{"formula": "PdSn", "sg": "Pnma", "xc": "PBEsol", "E_f [eV per atom]": -0.57}
{"formula": "AlCuTi2", "sg": "Cmmm", "case": "neutral missing Cu atom, supercell of 32 atoms", "xc": "revTPSS", "N(E) within ~0.4 eV of EF [states/eV per atom]": 1.002}
{"formula": "MoS4Ta", "sg": "P-6m2", "case": "As dopant on a S site (next to 3 Ta), doped with 25% arsenic and biaxially strained by -1.2% in the (0001) plane", "xc": "LDA", "remark": "doubtful", "N(E) within ~0.4 eV of EF [states/eV per atom]": 0.325}
{"formula": "ordered W0.25Mo0.75Te2", "sg": "Pm", "case": "Se dopant on a Te site (site 1 of 8), site fraction 1/16", "xc": "r2SCAN+D3(BJ)", "N(E) within ~0.4 eV of EF [states/eV per atom]": 0.273}
{"formula": "Al5As6Ga", "sg": "Pm", "xc": "PBEsol", "volumetric mass density [g/cc]": 3.954, "mean NN distance [Å]": 2.458, "lattice parameter a [Å]": 6.951, "lattice constant b [Å]": 4.019, "lattice parameter c [Å]": 9.832, "conventional unit cell angle β [degrees]": 90.05}
{"formula": "ordered AlSeCl0.5Br0.5", "sg": "Pmm2", "case": "-1.2% biaxial strain in the (001) plane, indexed on the ordered cell", "xc": "r2SCAN+D3(BJ)", "calculated largest eigenvalue gap in the neighborhood of the Fermi level [eV]": 1.488, "calculated electronic gap between occupied and empty levels [eV]": 1.488}
{"formula": "rock-salt HfN(001) slab", "sg": "Fm-3m", "case": "4.5 Å slab", "xc": "PBEsol", "E_vac − EF [eV]": 3.02, "experiment": "HfN (Fm-3m): work function = 3.7 eV"}
{"formula": "InGa5As6", "sg": "Pmm2", "case": "Al substituting for Ga (site 1 of 3), 1 in 10", "xc": "HSE06@PBE", "calculated largest eigenvalue gap in the neighborhood of the Fermi level [eV]": 1.001, "calculated electronic gap between occupied and empty levels [eV]": 1.001}
{"formula": "ordered ZnSe0.75S0.25", "sg": "P-43m", "xc": "PBEsol", "E_f [eV per atom]": -0.70}
{"formula": "ordered InP0.25As0.5Sb0.25", "sg": "Pmm2", "case": "neutral P-on-Sb antisite, 32-atom host supercell, chemical potentials taken from the elemental phases", "xc": "PBE", "E_f [eV]": -0.21}
{"formula": "4H-Ge", "xc": "LDA", "average volume per atom [Å^3/atom]": 21.8, "experiment": "Ge (Fd-3m): volume = 22.64 Å³/atom (298 K, diffraction)"}
{"formula": "wurtzite AlAs(10-10) slab", "sg": "P63mc", "case": "13.8 Å slab", "xc": "RPBE", "CBM depth below vacuum [eV]": 3.72, "experiment": "AlAs (F-43m): electron affinity = 3.5 eV (approximate value)"}
{"formula": "scheelite-type GeHfO4", "case": "neutral missing Hf atom, supercell of 24 atoms", "xc": "PBE", "remark": "doubtful: the moment doesn't fit the electron count, so bands are partly filled on this k-mesh", "calculated largest eigenvalue gap in the neighborhood of the Fermi level [eV]": 3.241, "calculated electronic gap between occupied and empty levels [eV]": 0.000}
{"formula": "CeO2(100) slab", "sg": "I41/amd", "case": "8.5 Å slab", "xc": "LDA", "IP [eV]": 5.51, "experiment": "CeO2 (Fm-3m): ionisation energy = 7.6 eV (film, (100) face, photoelectron spectroscopy)"}
{"formula": "Sb2Te2S", "case": "sheet", "xc": "r²SCAN", "remark": "doubtful: it includes the strain energy of another functional's geometry", "enthalpy of mixing from the two-dimensional end members Sb2Te3 and Sb2S3 of the same structure type [meV/atom]": 30.34}
{"formula": "F6SnZr", "sg": "P2/c", "xc": "LDA", "calculated bandgap energy [eV]": 3.98}
{"formula": "zinc-blende Si0.5Sn0.5(110) slab", "case": "d_slab = 8.5 Å, hydrogen termination", "xc": "LAK", "remark": "doubtful: it includes the strain energy of another functional's geometry", "surface formation energy with respect to the bulk and H2 molecules [J/m2]": 0.219}
{"formula": "ordered Ga0.4Al0.6P(010) slab", "sg": "Cm", "case": "5.8 Å slab", "xc": "LDA", "CBM depth below vacuum [eV]": 5.29}
{"formula": "aurostibite (AuSb2)", "case": "Cu dopant on an Au site, site fraction 1/8", "xc": "MACE-MPA-0 (machine-learned potential)", "substitution energy E_sub [eV]": 0.49}
{"formula": "AlB2N2P", "sg": "Imm2", "case": "neutral missing B atom (next to 4 N), supercell of 30 atoms", "xc": "PBEsol", "N(E) within ~0.4 eV of EF [states/eV per atom]": 0.079}
{"formula": "orthorhombic GePd", "xc": "AM05", "calculated bandgap energy [eV]": 0.00}
{"formula": "NbRu2Al", "sg": "Fm-3m", "xc": "PBE", "N(E) within ~0.4 eV of EF [states/eV per atom]": 0.124}
{"formula": "In6TeSSe4", "sg": "Cm", "case": "sheet, 1 layer", "xc": "SevenNet-l3i5+D3(BJ) (machine-learned potential)", "cleaving energy [J/m2]": 0.26}
{"formula": "delta3-MoN", "case": "neutral N self-interstitial, supercell of 32 atoms", "xc": "revPBE", "N(E) within ~0.4 eV of EF [states/eV per atom]": 0.428}
{"formula": "beta-BiI", "xc": "LDA", "calculated largest eigenvalue gap in the neighborhood of the Fermi level [eV]": 0.482, "calculated electronic gap between occupied and empty levels [eV]": 0.482, "experiment": "band gap = 0.09 eV (ARPES)"}
{"formula": "beta-P4Ru", "xc": "PET-MAD-S 1.6 (machine-learned potential)", "E_f [eV per atom]": -0.52}
{"formula": "zinc-blende SiGe", "sg": "F-43m", "xc": "r²SCAN", "calculated bandgap energy [eV]": 0.83, "experiment": "Si0.5Ge0.5 (alloy, amorphous): optical gap = 1.43 eV (film, hydrogenated a-Si,Ge:H, about 50 at.% Ge, magnetron sputtered, Tauc plot)"}
{"formula": "BaLu2Zr(11-20) slab", "sg": "P-6m2", "case": "3.5 Å slab", "xc": "PBEsol", "mean NN distance [Å]": 3.230, "separation of the film's two opposite outermost atomic planes [Å]": 2.974, "smallest interatomic separation [Å]": 2.898}
{"formula": "Lu", "sg": "P63/mmc", "case": "(11-20) surface, 5.2 Å film", "xc": "WC", "remark": "doubtful: it includes the strain energy of another functional's geometry", "γ_surf [J/m2]": 1.39}
{"formula": "Bi2CaMg2", "sg": "P-3m1", "case": "Sb dopant on a Bi site, site fraction 1/12", "xc": "LDA", "substitution energy E_sub [eV]": -0.38}
{"formula": "Pt6Au5Zn", "sg": "P-6m2", "case": "Ag substituting for Au (site 2 of 3), 6.67% Ag", "xc": "PBEsol", "lattice parameter a [Å]": 2.783, "lattice parameter c [Å]": 27.97, "doped-site bond distance d_avg, averaged over the 12 nearest neighbours [Å]": 2.824, "ΔV/V (per-atom volumes) [%]": -0.116}
{"formula": "C3Ta2Ti(001) slab", "sg": "Immm", "case": "9.4 Å slab", "xc": "r²SCAN", "E_vac − EF [eV]": 4.09}